Simulation summary

Q: What does PET-MAD (a learned potential that was trained on r2SCAN), at its own relaxed structure and not DFT's give for CsCl-type rhodium aluminide?
A: The ΔE_f is -1.17 eV/atom.
When it is measured, the formation enthalpy is -212.7 kJ/mol (powder, direct synthesis calorimetry).

Task: estimate the r2SCANh result for AuBe5-type ZrNi5 [F-43m].
Answer: net spin moment 0.33 μB/atom

Q: What does PBE+U give for half-Heusler ZrCoSb?
A: The longitudinal wave velocity v_l is 5.50 km/s, the transverse sound velocity is 3.14 km/s and the Debye temperature is 389 K.
In the lab, it shows a longitudinal speed of sound of 5.488 km/s (half-Heusler, ceramic), a transverse speed of sound of 3.134 km/s (quoted via Li et al. 2015) and a Debye temperature of 376 K (polycrystal, 96% dense, from elastic constants, from pulse-echo sound velocities).

Task: estimate the HISS result for cobalt(II) bromide (CoBr2) [P-3m1] (using the Hubbard-U-corrected r2SCAN-rVV10 structure).
Answer: theoretical lowest direct bandgap 4.47 eV
Experiment gives CoBr2 (P-3m1) a band gap of 3.0 eV (film, 1 layer, scanning tunnelling spectroscopy).

Q: What does r2SCAN0 give for YIG (YIG)?
A: The Fe spin magnetic moment m_s is 4.10 Bohr magnetons.
As measured, it has an ordered moment of 3.75 μB (garnet, for Fe, octahedral (a) site, polarized neutron diffraction).

Q: What does GGA-PBE give for D024 HfPd3?
A: The ΔE_f is -0.87 eV/atom.
In experiments on it, the formation enthalpy is -354 kJ/mol (powder, direct synthesis calorimetry).

Q: What does revPBE give for rock-salt rubidium chloride?
A: The ω_TO(Γ) is 84.8 cm-1.
In the lab, it shows a zone-centre TO phonon of 119 cm⁻¹ (far-infrared spectroscopy).

Q: What does HSE06+D3 give for SiB6 [Pm-3m] (remark: D3 may have made this false)?
A: The theoretical lowest direct bandgap is 1.02 eV.
As measured, SiB6 (Pnnm) has a band gap of 0.5 eV (approximate).

Q: What does vdW-DF3-opt2 give for lanthanum copper oxyselenide (LaCuOSe) [P4/nmm]?
A: The volume is 17.8 Å³/atom.
Measurements on it find a volume of 18.19 Å³/atom (diffraction).

Q: What does BLYP give for Zr3Al [Pm-3m]?
A: The bulk modulus B is 92 GPa.

Q: What does r2SCANh give for cesium triborate (CsB3O5) [P2_12_12_1]?
A: The volume is 13.6 Å³/atom.
When it is measured, the volume is 13.49 Å³/atom (diffraction).

Q: What does vdW-DF-cx give for the W-Al compound WAl4 [Cm]?
A: The volume is 16.0 Å³/atom.